First-principles data

compound, symmetry, case, theory, remark, result, measured
Ba₄SeSH₄, Cmmm, -, DFT-HSE06, -, average distance between S and its 8 nearest neighbours 3.446 Å, -
Al₂W₂S₅O₃, P1, -, DFT-r2SCAN, -, average DOS within approximately ±0.4 eV of the Fermi level 0.267 states/eV per atom; shear modulus (VRH average) 46.75 GPa; Young's modulus (Voigt–Reuss–Hill average) 121.5 GPa; max. Γ phonon freq. (computed cell) 849.3 cm^-1; ΔE_mix vs. P21/c WAlO₄ and P21/c WAlS₄ 83.83 meV per atom; Poisson's ratio (Voigt–Reuss–Hill average) 0.300, -
SrKSb, P4/nmm, -, MVS, doubtful, directionally averaged hole effective mass (harmonic mean) 1.188 m₀, -
Al₂TiSr₃O₉, P3̄m1, ε_biax = -1% in the (0001) plane, MACE-MPA-0 (machine-learned potential), -, volume 11.5 A^3/atom, -
AlMo₃W₃Ta, R3, -, PET-OMAD-S (machine-learned potential), -, elastic stiffness coefficient c44 129.1 GPa; Poisson's ratio (Voigt–Reuss–Hill average) 0.312; longitudinal sound velocity v_l (polycrystalline) 5.285 km/s; polycrystalline shear wave velocity 2.761 km/s; elastic Debye temperature θ_D 367.1 K, -
Y4NS3, I4/mmm, -, DFT-HSE06, -, average DOS within approximately ±0.2 eV of the Fermi level 0.308 states/eV per atom, -
Ti₅Te, C2/m, -, DFT-PBEsol, -, volume 17.2 A^3/atom, -
AgCo₂Zr₂, Immm, ε_biax = +0.75% in the (001) plane, DFT-PBEsol, -, magnetization M 0.07 μB per atom, -
Sn₂ZnMgAs₄, I4̄, "+2% (100) biaxial strain, out-of-plane dimension fixed", r2SCAN+D3(BJ)-ATM, -, strain energy 8.263 meV per atom; average in-plane stress (tensile positive) 2.426 GPa, -
Mn2FeSn, F-43m, -, PET-OMat-S (machine-learned potential), without LO-TO splitting, highest optical phonon frequency at Γ 251 cm^-1, -
hcp Co, P6₃/mmc, +2% axial strain in the [11̄00] direction, EAM (force field), -, strain energy 3.047 meV per atom; uniaxial stress (tension positive) 4.324 GPa, -
In₃Te₄, R3̄m, ε_biax = +1% in the (0001) plane, rVV10, -, volume 32.6 A^3/atom, -
Al₃Ni₄Ru₂Ge₃, I4/mmm, -, SOGGA, doubtful: the cell and its end members may not have kept one structure, ΔE_mix vs. P4/mmm RuNi₂Al₃ and P4/mmm RuNi₂Ge₃ -26.95 meV per atom, -
WN, Pm-3m, -, DFT-PBEsol, -, electron-phonon resistivity at 300 K 16.3 μΩ cm, -
GaInP₂, Pmn2₁, -, AK13, -, calculated E_g 1.96 eV, "GaInP2 (alloy, F-43m): band gap = 1.9 eV (295 K)"
GaIn₂AsSb₂, Cm, -, PET-OMat-S (machine-learned potential), -, volume 25.2 A^3/atom, -